Calculated properties

According to PBEsol, Zn on the Rh site in Cu5Pd2Rh (space group Fmmm, orthorhombic) (1 in 4) has an average DOS within approximately ±0.4 eV of the Fermi level of 0.731 states/eV per atom.

At the PBEsol level, a neutral O vacancy (next to 1 Pt and 2 Sn) in a sheet of O6Pt2Sn (27-atom cell) shows a calculated largest energy gap near the Fermi level of 1.263 eV and a calculated energy gap between occupied and unoccupied states of 1.263 eV.

At the MEAM (force field) level, the (001) surface of Ni7Pt5 (space group C2/m, monoclinic) (5.5 Å film) shows an E_surf of 1.93 J/m².

According to HSE06, the (001) surface of Ge2PdY (space group Cmcm, orthorhombic) (4.3 Å film) has an average DOS within approximately ±0.2 eV of the Fermi level of 0.558 states/eV per atom.

At the OFR2 level, HfPdSi (space group P-62m, hexagonal) (remark: doubtful: it includes the strain energy of another functional's geometry) shows a heat of formation of -0.91 eV atom⁻¹.

According to r2SCAN, Rh on the Ni site in LaNiO3 (space group R-3c, rhombohedral) (25% Rh) has a unit cell dimension a of 5.552 Å, a c-axis length of 13.14 Å, an avg. dopant–NN distance (6 neighbors) of 1.992 Å and a per-atom volume change ΔV/V_0 of 5.184 %.

According to HSE06, Ga3Sr2 (space group C2/c, monoclinic) has an average DOS within approximately ±0.4 eV of the Fermi level of 0.458 states/eV per atom.

According to r²SCAN+SOC, Si on the C site (site 1 of 2) in C2N5V3W4 (space group P3m1, trigonal) (16.7% Si) has an average DOS within approximately ±0.4 eV of the Fermi level of 0.298 states/eV per atom.

According to HSE12s, S2Sn (space group R-3m, rhombohedral) has a calculated energy band gap of 2.42 eV. In experiments on S2Sn (CdI2 type, P-3m1), the band gap is 2.22 eV (single crystal, 300 K, indirect, allowed transitions, optical absorption).

According to r2SCAN, Li on the Na site in GeNaP (space group R3m, rhombohedral) (1 in 16) has a unit cell dimension a of 3.632 Å, a c-axis length of 16.96 Å, an avg. dopant–NN distance (14 neighbors) of 3.348 Å and a per-atom volume change ΔV/V_0 of -0.559 %.

According to WC, a neutral Fe vacancy (next to 5 Ni and 7 Pt) in Fe3Ni4PdPt4 (space group Pm, monoclinic) (24-atom cell) has an average DOS within approximately ±0.4 eV of the Fermi level of 0.847 states/eV per atom, a spin polarization near E_F of -39.06 %, a total spin magnetic moment of the cell of 24.64 Bohr magnetons and a maximum local spin moment of 3.155 Bohr magnetons.

At the HSE12s level, the (10-10) surface of Sc3Ru3BP2 (space group P-62m) (16.9 Å film) shows a calculated energy band gap of 0.00 eV.

According to HSE06, the (11-20) surface of FeMnNi2 (space group R3m, rhombohedral) (7.3 Å film) (remark: doubtful: it includes the strain energy of another functional's geometry) has an E_surf of 0.94 J/m².

At the r2SCAN level, the (110) surface of MnP-type IrSi (space group Pnma) (8.4 Å film) shows a vacuum work function of 4.91 eV. When IrSi (Pnma) is measured, the work function is 5.08 eV (photoemission in UHV).

At the r2SCAN level, Co3FeNi6Pt2V4 (space group C2, monoclinic) shows an average DOS within approximately ±0.4 eV of the Fermi level of 0.780 states/eV per atom, a spin polarization near E_F of -14.89 %, a maximum local spin moment of 3.180 Bohr magnetons and a ΔH_mix relative to V2Fe2PtNi3 (I4mm) and V2Co2PtNi3 (I4mm) of -16.03 meV per atom.

According to PBEsol, Sn on the Ga site in C2GaTa4Zn (space group P-6m2, hexagonal) (1 in 4) has an average DOS within approximately ±0.4 eV of the Fermi level of 0.381 states/eV per atom.

According to SevenNet-0+D3(BJ) (machine-learned potential), O6S2Sr (space group R3, rhombohedral) has a heat of formation of -1.85 eV atom⁻¹.

According to PBEsol, rock-salt YSb (space group Fm-3m) has an average DOS within approximately ±0.2 eV of the Fermi level of 0.150 states/eV per atom.

At the HSE03 level, Cd3MgSe6Zn2 (space group Cm, monoclinic) shows a calculated largest energy gap near the Fermi level of 1.794 eV and a calculated energy gap between occupied and unoccupied states of 1.794 eV.

At the HSE06+D3 level, HfS6Zr2 (space group R-3, rhombohedral) shows an atomic volume of 23.1 Å³/atom.

According to HSE06, the (110) surface of Ag2GeHgSe2Te2 (space group Fmm2, orthorhombic) (9.2 Å film) (remark: doubtful: it includes the strain energy of another functional's geometry) has an E_surf of 0.23 J/m².

According to HSE06, Pb on the Ge site (site 2 of 2) in GeY2 (space group P31m, trigonal) (1 in 9) has a ΔE_sub of 0.48 eV.

According to LDA, the (110) surface of K2Pd2CoS4 (space group Fmmm) (5.3 Å film) has a vacuum work function of 3.23 eV.

According to LDA, CsORb (space group R3m, rhombohedral) (remark: doubtful: it relaxed to a cell whose proportions differ from the given one's by over 8%; without LO-TO splitting) has a top zone-centre optical mode of 288 cm-1.